{"compound": "YInP2", "space_group": "P4/mmm", "method": "rVV10", "density of states within about 0.2 eV of the Fermi level [states/eV per atom]": 0.397, "mean Fermi velocity [10⁵ m/s]": 5.157, "shear modulus (Hill average) [GPa]": 37.83, "Young's modulus (Hill average) [GPa]": 97.00, "elastic constant C11 [GPa]": 132.0, "elastic constant C12 [GPa]": 56.31}
{"compound": "MoReS2Te2", "system": "sheet", "method": "PBEsol", "density of states within about 0.2 eV of the Fermi level [states/eV per atom]": 0.484}
{"compound": "orthorhombic Bi1 Ca1 I1", "space_group": "Fmmm, no. 69", "system": "pressure: 4 GPa", "method": "PBEsol", "remark": "doubtful", "density of states within about 0.2 eV of the Fermi level [states/eV per atom]": 0.213}
{"compound": "rhombohedral Cu1 Fe1", "space_group": "R-3m, no. 166", "method": "PW91", "density of states within about 0.2 eV of the Fermi level [states/eV per atom]": 0.885, "mean Fermi velocity [10⁵ m/s]": 3.698, "spin polarisation near the Fermi level [%]": -40.35, "largest spin moment on one atom [μB]": 2.297, "experimental value": "Fe0.5Cu0.5 (alloy, Fm-3m): ordered moment 2.35 μB (for Fe, low-temperature saturation magnetization)"}
{"compound": "Au2In", "space_group": "P63/mmc", "method": "PBE", "density of states within about 0.2 eV of the Fermi level [states/eV per atom]": 0.284}
{"compound": "monoclinic Ag3 Ni3 Sn2", "space_group": "Pm, no. 6", "system": "biaxially strained by +2.4% in the (001) plane", "method": "PBE", "density of states within about 0.2 eV of the Fermi level [states/eV per atom]": 0.489, "energy relative to the unstrained cell [meV/atom]": 6.964, "mean in-plane stress, positive in tension [GPa]": 2.725}
{"compound": "Mg2PtPd", "space_group": "Fm-3m", "method": "WC", "density of states within about 0.2 eV of the Fermi level [states/eV per atom]": 0.371, "mean Fermi velocity [10⁵ m/s]": 7.725}
{"compound": "orthorhombic Fe1 Mn1 Ni3 Pd3", "space_group": "Pmmm, no. 47", "system": "pressure: 1.5 GPa", "method": "BLYP", "density of states within about 0.2 eV of the Fermi level [states/eV per atom]": 0.680, "spin polarisation near the Fermi level [%]": -41.51, "largest spin moment on one atom [μB]": 3.631}
{"compound": "tetragonal Ru2 Ti1 W1", "space_group": "P4/mmm, no. 123", "system": "biaxially strained by -1.5% in the (001) plane", "method": "PBEsol", "density of states within about 0.2 eV of the Fermi level [states/eV per atom]": 0.716, "mean Fermi velocity [10⁵ m/s]": 4.701}
{"compound": "monoclinic Ge1 Ir2 Pt2 Si3", "space_group": "Pm, no. 6", "method": "SCAN", "density of states within about 0.2 eV of the Fermi level [states/eV per atom]": 0.141}
{"compound": "monoclinic Nb1 Ta1 W2", "space_group": "C2/m, no. 12", "method": "BLYP", "density of states within about 0.2 eV of the Fermi level [states/eV per atom]": 0.625, "mean Fermi velocity [10⁵ m/s]": 7.112}
{"compound": "hexagonal C1 S1 Tl2 V1", "space_group": "P-6m2, no. 187", "method": "BLYP", "density of states within about 0.2 eV of the Fermi level [states/eV per atom]": 0.426, "spin polarisation near the Fermi level [%]": 78.93, "largest spin moment on one atom [μB]": 1.350}
{"compound": "monoclinic Nb1 S2 Se2 Sn1", "space_group": "Cm, no. 8", "method": "PBE+D3(BJ)", "density of states within about 0.2 eV of the Fermi level [states/eV per atom]": 0.478}
{"compound": "cubic Ga1 Ru1", "space_group": "Pm-3m, no. 221", "system": "using the RuSi cell parameters", "method": "PBEsol", "density of states within about 0.2 eV of the Fermi level [states/eV per atom]": 0.787, "mean Fermi velocity [10⁵ m/s]": 5.254, "shear modulus (Hill average) [GPa]": 138.9, "Young's modulus (Hill average) [GPa]": 365.9, "elastic constant C12 [GPa]": 267.2, "elastic constant C44 [GPa]": 175.8}
{"compound": "L10 NiFe", "space_group": "P4/mmm", "system": "+2.4% biaxial strain in the (001) plane", "method": "LDA", "density of states within about 0.2 eV of the Fermi level [states/eV per atom]": 0.753, "mean Fermi velocity [10⁵ m/s]": 3.884, "spin polarisation near the Fermi level [%]": -40.03, "largest spin moment on one atom [μB]": 2.506, "experimental value": "unstrained Fe0.5Ni0.5 (alloy, Fm-3m): ordered moment 2.54 μB (single crystal, for Fe, 300 K, disordered, neutron scattering)"}
{"compound": "CrFeB8", "space_group": "P2/m", "system": "+1.5% uniaxial strain along [100]", "method": "PBEsol", "density of states within about 0.2 eV of the Fermi level [states/eV per atom]": 0.221, "energy relative to the unstrained cell [meV/atom]": 2.404, "uniaxial stress, positive in tension [GPa]": 7.057}
{"compound": "monoclinic Ga1 Nb1 Se4", "space_group": "P2/m, no. 10", "method": "PBE+D3(BJ)", "density of states within about 0.2 eV of the Fermi level [states/eV per atom]": 0.343}
{"compound": "tetragonal Al1 C2 Mn6 Zn1", "space_group": "P4/mmm, no. 123", "method": "PBE", "density of states within about 0.2 eV of the Fermi level [states/eV per atom]": 0.787, "spin polarisation near the Fermi level [%]": -39.80, "largest spin moment on one atom [μB]": 2.217}
{"compound": "monoclinic WAs2 (tungsten diarsenide)", "space_group": "C2/m, no. 12", "system": "uniaxial strain ε = -1.5% along [100]", "method": "PBE", "density of states within about 0.2 eV of the Fermi level [states/eV per atom]": 0.389, "energy relative to the unstrained cell [meV/atom]": 3.304, "uniaxial stress, positive in tension [GPa]": -4.219}
{"compound": "orthorhombic Br3 Cl3 Ru2", "space_group": "Amm2, no. 38", "system": "biaxially strained by +2.4% in the (001) plane", "method": "rVV10", "density of states within about 0.2 eV of the Fermi level [states/eV per atom]": 0.800, "energy relative to the unstrained cell [meV/atom]": 5.213, "mean in-plane stress, positive in tension [GPa]": 1.267}
{"compound": "tetragonal Cd5 S4 Se1", "space_group": "I4/mmm, no. 139", "method": "PBEsol", "remark": "doubtful", "density of states within about 0.2 eV of the Fermi level [states/eV per atom]": 0.079}
{"compound": "MoCo2B4", "space_group": "Immm", "system": "-1% uniaxial strain along [001]", "method": "LDA", "density of states within about 0.2 eV of the Fermi level [states/eV per atom]": 0.272, "energy relative to the unstrained cell [meV/atom]": 1.438, "uniaxial stress, positive in tension [GPa]": -5.912}
{"compound": "hexagonal RuBr3 (ruthenium(III) bromide)", "space_group": "P63/mcm, no. 193", "system": "biaxially strained by +2.4% in the (0001) plane", "method": "r2SCAN+rVV10", "density of states within about 0.2 eV of the Fermi level [states/eV per atom]": 0.713}
{"compound": "rhombohedral Al2 Cd1 Li4 Pd1", "space_group": "R3m, no. 160", "system": "using the Li4PdCdIn2 cell parameters", "method": "PBE", "density of states within about 0.2 eV of the Fermi level [states/eV per atom]": 0.360}
{"compound": "orthorhombic Co2 H6 Sn1 Zr1", "space_group": "Amm2, no. 38", "system": "biaxially strained by -0.8% in the (001) plane", "method": "PBEsol", "density of states within about 0.2 eV of the Fermi level [states/eV per atom]": 0.493, "spin polarisation near the Fermi level [%]": -9.27, "largest spin moment on one atom [μB]": 0.348, "energy relative to the unstrained cell [meV/atom]": 0.940, "mean in-plane stress, positive in tension [GPa]": -1.957}
{"compound": "trigonal Al1 B1 N2", "space_group": "P-3m1, no. 164", "method": "TPSS", "density of states within about 0.2 eV of the Fermi level [states/eV per atom]": 0.360}
{"compound": "La2PdO4", "space_group": "I4/mmm", "system": "on the lattice of La2CuO4", "method": "PBEsol", "remark": "doubtful", "density of states within about 0.2 eV of the Fermi level [states/eV per atom]": 0.305}
{"compound": "ilmenite TiFeO3", "method": "PBEsol", "density of states within about 0.2 eV of the Fermi level [states/eV per atom]": 0.405, "spin polarisation near the Fermi level [%]": -100, "largest spin moment on one atom [μB]": 3.542, "energy relative to the Pnma structure [meV/atom]": -101.8, "experimental value": "ordered moment 4 μB (for Fe, approximate, neutron diffraction)"}
{"compound": "monoclinic Ge4 Si1 Sn5", "space_group": "Cm, no. 8", "system": "uniaxial strain ε = +2% along [010]", "method": "r2SCAN", "density of states within about 0.2 eV of the Fermi level [states/eV per atom]": 0.041, "energy relative to the unstrained cell [meV/atom]": 2.995, "uniaxial stress, positive in tension [GPa]": 1.738}
{"compound": "orthorhombic Si4 W3 Zr1", "space_group": "Pmm2, no. 25", "system": "uniaxial strain ε = -0.5% along [010]", "method": "PBE", "density of states within about 0.2 eV of the Fermi level [states/eV per atom]": 0.421}
{"compound": "rock salt lanthanum arsenide", "method": "vdW-DF-cx", "remark": "doubtful", "density of states within about 0.2 eV of the Fermi level [states/eV per atom]": 0.090}
{"compound": "SnSeTe", "space_group": "P63mc", "method": "PBE+D3(BJ)", "density of states within about 0.2 eV of the Fermi level [states/eV per atom]": 0.568}